rev-vdW-DF2 predicts that AsSCl (P3m1) (on the lattice of SbSCl) has a lowest zone-center optical phonon frequency (negative if imaginary) of -26.61 cm^-1.
PET-MAD-S 1.6 (machine-learned potential) gives AlGa3N2AsSb (Pmm2) (remark: doubtful: the cell and its end members may not have kept one structure) a ΔE_mix vs. Pmm2 Al₄N₂AsSb and Pmm2 Ga₄N₂AsSb of 16.62 meV atom⁻¹.
r2SCANh predicts that Sr2AsCl (R-3m) (+3% biaxial strain in the (0001) plane) has a theoretical E_g of 2.25 eV.
PBEsol+D3(BJ) gives chalcopyrite AISe a theoretical E_g of 0.00 eV. Experiment gives it a band gap of 1.18 eV.
r²SCAN gives ScNb₂Al (P4/mmm) an a-axis length of 4.011 angstrom, a length of lattice vector c of 4.576 angstrom, a density of 5.813 g/cm³ and an average distance from each atom to its closest neighbor of 2.836 angstrom.
MACE-MPA-0 (machine-learned potential) gives HfTa2Ru3 (P4/mmm) (remark: without LO-TO splitting) a highest-frequency Γ mode without LO–TO splitting of 159 cm^-1.
PBEsol predicts that Al₂PSbO₈ (Cmmm) has an average volume per atom of 9.1 Å^3/atom.
PBEsol predicts that CsI2Cl (R-3m) has an ω_max(Γ) of the simulation cell of 205.2 cm^-1 and a ΔE_mix vs. R3̄m CsCl₃ and R3̄m CsI₃ of 105.6 meV atom⁻¹.
vdW-DF-cx gives ScInY2N4 (C2/m) an electron effective mass of 0.37 mₑ.
MACE-MPA-0 (machine-learned potential) gives Sn₈GeSi (I4̄) a stiffness matrix element C44 of 16.14 GPa, an ω_max(Γ) of the simulation cell of 270.6 cm^-1, a ΔE_mix vs. I4̄ Ge₉Si and I4̄ Sn₉Si of 17.18 meV atom⁻¹, a Poisson's ratio ν_H in the Hill approximation of 0.350, an empirically predicted hardness H_V of 1.976 GPa and an aggregate compressional wave velocity V_P of 3.252 km/s.
PBEsol+DMFT predicts that NaNbS₂ (P6̄m2) has a theoretical E_g of 0.76 eV.
r²SCAN predicts that Li₂TlAlSe₄ (I4̄) ((001)-plane biaxial strain: -3%) has a static dielectric constant ε_0 of 9.8.
PBEsol predicts that W₃Ti (P4/mmm) has a bulk elastic modulus of 267 GPa.
HSE06 gives MgCdZn₂Se₃S (Cm) a mean Se–neighbor distance (4 nearest neighbors) of 2.541 angstrom and a mean S–neighbor distance (4 nearest neighbors) of 2.440 angstrom.
MACE-MPA-0+D3(BJ) (machine-learned potential) gives magnesium telluride (R3̄m) ((0001)-plane biaxial strain: +0.5%) a lowest zone-center optical phonon frequency (negative if imaginary) of 62.81 cm^-1.
WC gives copper thiogallate (R3̄m) (remark: doubtful: it includes the strain energy of another functional's geometry) an E_form of -0.38 eV atom⁻¹.
PBEsol gives Ba4CaTe5 (I4/mmm) a stiffness matrix element C13 of 9.64 GPa, a stiffness matrix element C33 of 80.42 GPa, a stiffness matrix element C44 of 11.65 GPa, a Poisson's ratio ν_H in the Hill approximation of 0.264, an aggregate compressional wave velocity V_P of 3.361 km/s and a polycrystalline transverse sound velocity of 1.903 km/s.
GLLB-SC gives wurtzite beryllium telluride (at 2 gigapascals) a theoretical E_g of 3.33 eV. As measured, BeTe (zincblende, F-43m) at ambient pressure has a band gap of 2.7 eV.
PBEsol predicts that sodium indate (R3̄m) has a stiffness matrix element C33 of 144.6 GPa, a stiffness matrix element C44 of 43.59 GPa, a Poisson's ratio ν_H in the Hill approximation of 0.253, an aggregate compressional wave velocity V_P of 5.584 km/s, a polycrystalline transverse sound velocity of 3.210 km/s and a Debye characteristic temperature from elastic data of 457.9 K.
HSE06 gives PtAu₂Zn (P4/mmm) (at the lattice parameters of NiAu₂Zn) a D(E) averaged from about 0.2 eV below to about 0.2 eV above E_F of 0.151 states/eV per atom.
r²SCAN gives MgCdO₂ (R3m) ((0001)-plane biaxial strain: +2.4%) an a-axis length of 3.454 angstrom, a length of lattice vector c of 16.77 angstrom, a density of 4.853 g/cm³, an average distance from each atom to its closest neighbor of 2.035 angstrom, a shortest O–neighbor distance in the first coordination shell of 1.947 angstrom and a maximum first-shell bond length around oxygen of 2.215 angstrom.
HISS gives LiZn₂ScSe₄ (I4̄2m) (at the lattice parameters of LiZn₂GaSe₄) a theoretical lowest direct band-gap energy E_dir of 3.757 eV.
PBEsol predicts that Ti3Bi2 (R-3m) has an average volume per atom of 20.6 Å^3/atom.
PBEsol gives LaRhP (I4₁md) (-0.8% strain applied along the [110] axis) a D(E) averaged from about 0.2 eV below to about 0.2 eV above E_F of 0.547 states/eV per atom, a total energy per atom referenced to zero strain of 0.436 meV atom⁻¹ and a uniaxial tensile stress (negative in compression) of -0.956 GPa.
optB88-vdW predicts that PdGeS2Se (C2/m) has an E_form of -0.42 eV atom⁻¹.
LDA predicts that AgAlSiO₄ (I4̄) has an electron effective mass of 0.43 mₑ.
r2SCAN+D3(BJ)-ATM+SOC predicts that BaSrGaGe (Amm2) has a D(E) averaged from about 0.2 eV below to about 0.2 eV above E_F of 0.465 states/eV per atom and an average electron speed at the Fermi level of 2.975 10⁵ m/s.
HISS+SOC gives Ga4TeSe3 (Pm) a theoretical E_g of 1.32 eV.
B3LYP gives Sc₂GaN₃ (Immm) ((001)-plane biaxial strain: +1.2%) a theoretical lowest direct band-gap energy E_dir of 3.323 eV.
PBEsol predicts that GdFe₂ (Fd3̄m) (remark: not the ground state) has a D(E) averaged from about 0.2 eV below to about 0.2 eV above E_F of 1.173 states/eV per atom, a spin polarization ratio near the Fermi energy of -16.59 % and a maximum atom-resolved spin moment of 6.629 μB.
LDA predicts that InAlS₃ (R3m) ((0001)-plane biaxial strain: +2.25%) has a total energy per atom referenced to zero strain of 8.131 meV atom⁻¹ and a mean in-plane stress σ_∥ (positive = tensile) of 2.691 GPa.
PBEsol predicts that Zn₂Cd₃SSe₄ (Imm2) has a bulk elastic modulus of 58 GPa.